DFT (LDA) gives GeScSb₃S₇ (P3m1) (-1% uniaxial strain along [0001]) a strain energy of 0.304 meV atom⁻¹ and a uniaxial normal stress (compression negative) of -0.467 GPa.
DFT-PBEsol gives ScGa₃N₄ (Pm-3m) a volume of 10.0 Å^3/atom.
DFT-PBE predicts that VZr₃S₂Se₆ (Pm) has an electronic density of states near the Fermi level (within about 0.4 eV) of 0.352 states/eV per atom, a degree of spin polarisation around E_F of 59.82 % and a maximum local spin moment of 1.553 Bohr magnetons.
DFT-PBE gives NaCuH₂S₂ (Pccm) (+1% biaxial strain in the (010) plane) (remark: doubtful) a hole eff. mass (directional harmonic avg.) of 1.629 m_e.
DFT (LDA) gives Ba₂PCl (R-3m) (+1.5% uniaxial strain along [1-100]) (remark: doubtful) a static ε_r of 17.6.
DFT (LDA) predicts that GeSSe (P3m1) (remark: doubtful: it includes the strain energy of another functional's geometry) has a formation energy per atom of -0.27 eV/atom.
LAK gives HfZrTi2N4 (Cmme) (remark: doubtful: it includes the strain energy of another functional's geometry) a formation energy per atom of -1.78 eV/atom.
DFT-PBEsol predicts that PbGe9 (Imm2) has an electronic density of states near the Fermi level (within about 0.2 eV) of 0.063 states/eV per atom.
DFT-PBEsol gives Co₂PdFe (P2₁/m) (-2.25% biaxial strain in the (001) plane, other dimensions held) (remark: doubtful) a strain energy of 18.04 meV atom⁻¹.
DFT-PBEsol predicts that HfNbAlC (P-6m2) has a formation energy per atom of -0.65 eV/atom.
DFT-r2SCAN gives MnGaNbO5 (C2/c) a magnetization M of 0.00 μB per atom.
DFT-PBEsol gives AuCuNiSn (Pmm2) an electronic density of states near the Fermi level (within about 0.2 eV) of 0.424 states/eV per atom.
DFT-PBEsol gives MnZrO₃ (R-3) a maximum local spin moment of 4.283 Bohr magnetons.
DFT-PBEsol gives Ca₂BiNbO₆ (Pmm2) a formation energy per atom of -2.38 eV/atom.
DFT-PBE predicts that MoReP₂ (P-3m1) (remark: without LO-TO splitting) has a highest-frequency Γ mode without LO–TO splitting of 440 1/cm.
DFT-PBEsol gives a sheet of antimony trisulfide (-1.5% biaxial strain in its plane) an avg. NN distance r_NN of 2.512 Å, a thickness between the outermost atoms of 5.105 Å, a minimum first-shell distance around Sb of 2.442 Å and a maximum distance from Sb to its first-shell neighbors of 2.885 Å.
optB88-vdW predicts that Sr2TiRuO6 (P4/mmm) (at 6 GPa) (remark: doubtful) has a magnetization M of 0.06 μB per atom.
DFT-r2SCAN gives SrMnO3 (Pm-3m) (remark: not the ground state) a magnetization M of 0.61 μB per atom.
PET-MAD-S 1.6 (machine-learned potential) predicts that TiTaRu₂ (P4/mmm) (+0.5% biaxial strain in the (001) plane) has a volume of 15.3 Å^3/atom.
In the lab, unstrained PbZrO3 (Amm2) shows a volume of 14.36 Å³/atom (diffraction). RPBE predicts that lead zirconate (Amm2) (-3% biaxial strain in the (100) plane) has a volume of 14.8 Å^3/atom.
When CoTi (Pm-3m) is measured, the formation enthalpy is -82.6 kJ/mol (298 K, direct synthesis calorimetry). DFT-PBEsol gives CoTi (Pm-3m) a formation energy per atom of -0.41 eV/atom.
HSE06@PBE predicts that zirconium disulfide (I4₁/amd) has a calculated smallest direct gap of 1.482 eV.
PET-MAD-S 1.6 (machine-learned potential) gives SnGe2Si (Cm) (Cm order with 50% unlike pairs) a formation energy per atom of 0.07 eV/atom.
DFT (LDA) gives LaYAl₂O₆ (I-42m) (-3.6% uniaxial strain along [100], other dimensions held) a calculated energy gap of 3.38 eV.